Simulation summary

Task: estimate the r2SCAN+rVV10 result for AgScSe2 (P-3m1).
Answer: cell volume per atom 22 Å3/atom

Task: estimate the DFT-r2SCAN result for Li5Ca2Zr3N7 (R3m).
Answer: cell volume per atom 11 Å3/atom

Task: estimate the DFT-PBE result for Cs2Hg2MnS4 (I-4).
Answer: cell volume per atom 38 Å3/atom

Measurements on NaFe(PO4)F (Pbcn) find a volume of 12.87 Å³/atom (293 K, diffraction).
Q: What does r2SCAN+U give for NaFe(PO4)F (C2/c)?
A: The cell volume per atom is 11 Å3/atom.

Q: What does DFT-r2SCAN give for ZnNi2TeO6 (R3)?
A: The cell volume per atom is 11 Å3/atom.

Task: estimate the r2SCAN+rVV10 result for Ca(OH)2·H2O (Cm).
Answer: cell volume per atom 9 Å3/atom

Q: What does DFT-r2SCAN give for AcBiPo (I4/mmm)?
A: The cell volume per atom is 37 Å3/atom.

Experimentally, U3O8 (Cmcm) has a volume of 15.27 Å³/atom (diffraction).
Q: What does r2SCAN+U give for beta-triuranium octaoxide?
A: The cell volume per atom is 15 Å3/atom.